Calculated properties

BaLuP2O8 (space group P-3m1) by DFT (r2SCAN) -> formation energy -2.94 eV/atom
Sn2WMoSe8 (space group P3m1) by rev-vdW-DF2 -> formation energy -0.25 eV/atom
URuB4 (space group Cmmm), +2% uniaxial deformation along [001] by DFT-PBEsol -> DOS within ~0.4 eV of EF 0.947 states/eV per atom, energy relative to the unstrained structure 4.567 meV/atom, σ (uniaxial, tension positive) 7.223 GPa
Cu2SnSiP4 (space group Aem2) by N12 (remark: doubtful: it includes the strain energy of another functional's geometry) -> E − E(I-4 ordering) 22.94 meV/atom
In7GaAs4P4 (space group Pm) by PET-OMat-S (machine-learned potential) -> incompressibility 54 GPa
Ni8B3C (space group P422), under biaxial strain of +1.2% in the (110) plane by MS-B86bl -> DOS within ~0.4 eV of EF 0.615 states/eV per atom
NiAgCu2 (space group P2/m), under biaxial strain of +1% in the (100) plane by HSE12s -> DOS within ~0.2 eV of EF 0.273 states/eV per atom, mean Fermi velocity ⟨vF⟩ 9.443 10⁵ m/s
Sc2CoIn (space group P4/mmm) by DFT (r2SCAN) (remark: doubtful) -> net spin moment 0.24 μB per atom
vanadium monoselenide (space group Cmcm) by LDA+U -> net spin moment 0.00 μB per atom
MoPt2Se6 (space group C2/m) by r²SCAN+rVV10 -> mean Mo-site bond distance (CN = 6) 2.594 Å
CH7N7O4 (space group Pc) by rVV10 (remark: doubtful) -> electron effective mass m* 5.91 m₀
Li2Ti3NbO8 (space group P4332) by DFT (r2SCAN) -> cell volume per atom 10.8 Å³ per atom
MnTiF6 (space group P-1) by DFT-PBEsol (remark: doubtful) -> cell volume per atom 14.5 Å³ per atom
TiPdSi (space group P63mc) by hybrid DFT (HSE06) (remark: without LO-TO splitting) -> top zone-centre optical mode 344 cm-1
Zr2RuSi2 (space group Immm) by PET-OMat-S (machine-learned potential) -> cell volume per atom 16.9 Å³ per atom
rock salt scandium monoselenide (space group Fm-3m), under biaxial strain of -4.5% in the (111) plane by WC -> DOS within ~0.2 eV of EF 0.540 states/eV per atom, mean Fermi velocity ⟨vF⟩ 6.598 10⁵ m/s, energy relative to the unstrained structure 27.29 meV/atom, mean in-plane stress (negative in compression) -5.089 GPa
ZrW3Si2 (space group Fmm2) by MACE-MPA-0 (machine-learned potential) -> cell volume per atom 15.3 Å³ per atom
HfCuCd (space group P-62m) by SevenNet-0 (machine-learned potential) (remark: doubtful: it relaxed to a cell whose proportions differ from the given one's by over 8%) -> c44 33.95 GPa, Poisson's ratio from the Hill-averaged bulk and shear moduli 0.428, polycrystalline longitudinal elastic wave velocity vl 3.584 km/s, transverse sound velocity vt of the polycrystalline aggregate 1.273 km/s, θD from the mean sound velocity 164.3 K
potassium hydride (space group Fm-3m) by DFT-PBEsol -> cell volume per atom 22.0 Å³ per atom [expt.: volume 23.15 Å³/atom (diffraction)]
La2RuFeSi4 (space group Amm2) by PET-OMat-S (machine-learned potential) -> incompressibility 105 GPa
Cu6Pd2BiSb (space group P-6m2), on the lattice of Cu6In2BiSb by DFT (r2SCAN) -> mean nearest-neighbour distance 2.541 Å, mean Pd-site bond distance (CN = 8) 2.792 Å
Sc3Pd2Ag (space group P4/mmm) by mBEEF -> DOS within ~0.2 eV of EF 0.650 states/eV per atom
iron monosilicide (space group F-43m) by DFT-PBEsol -> ρ 4.199 g cm⁻³, mean nearest-neighbour distance 2.209 Å, lattice constant a 5.101 Å, minimum distance from Fe to any other atom 2.209 Å [expt.: FeSi (P213): density 6.16 g/cm³ (X-ray)]
Re5Ga (space group Cmmm) by DFT (r2SCAN) -> DOS within ~0.2 eV of EF 0.886 states/eV per atom
LaYGeN2O2 (space group P3m1) by MS-PBEl -> formation energy -1.73 eV/atom
CsMg3CdP3 (space group Pmm2) by EV93 -> calculated smallest direct gap 1.868 eV
Li2CaPbCl6 (space group R3), -1.5% uniaxial strain along [0001] by DFT (LDA) -> calculated band gap 3.92 eV
carbon dioxide (space group P42/mnm), P = 1 GPa by rVV10 -> calculated band gap 6.25 eV
FeAgO4 (space group I-4), under biaxial strain of +0.8% in the (100) plane by DFT-PBEsol -> DOS within ~0.2 eV of EF 0.559 states/eV per atom, spin polarization near EF 80.76 %, largest local magnetic moment (spin contribution) 0.708 μ_B, energy relative to the unstrained structure 0.328 meV/atom, mean in-plane stress (negative in compression) 0.413 GPa
LaAu4Sn3 (space group P4/mmm) by DFT (r2SCAN) -> DOS within ~0.2 eV of EF 0.397 states/eV per atom
Hf4PbC2As (space group P-6m2) by PET-OMat-S (machine-learned potential) -> formation energy -0.84 eV/atom
Ta2Sn2S7Se (space group P3m1), sheared by +1.5% between the [11-20] and [1-100] axes by DFT (r2SCAN) -> DOS within ~0.4 eV of EF 0.302 states/eV per atom